Computed values

At the DFT (LDA) level, Ga2Al4P5As in P3m1, trigonal shows an atomic volume of 20 Å3/atom.
According to DFT (LDA), ZrSi2-type HfGe2 has an atomic volume of 17 Å3/atom. In the lab, it shows a volume of 18.03 Å³/atom (diffraction).
At the PET-OMAD-S (machine-learned potential) level, MgZn3S3Se in P3m1, trigonal shows an atomic volume of 21 Å3/atom.
At the PET-OMat-S (machine-learned potential) level, CaMgIn in P4/nmm, tetragonal (at 3 GPa) shows an atomic volume of 26 Å3/atom.
According to SOGGA, RhPdZnAl in P4mm, tetragonal has an atomic volume of 13 Å3/atom.
According to DFT-HSE06, Sn2HfGeN4 in Cm, monoclinic has an atomic volume of 15 Å3/atom.
According to PET-OMAD-S (machine-learned potential), wurtzite GaP in P6_3mc, hexagonal has an atomic volume of 20 Å3/atom. When GaP (F-43m) is measured, the volume is 20.24 Å³/atom (diffraction).
According to DFT-r2SCAN, NaLiCa2SbP in Pm has an atomic volume of 28 Å3/atom.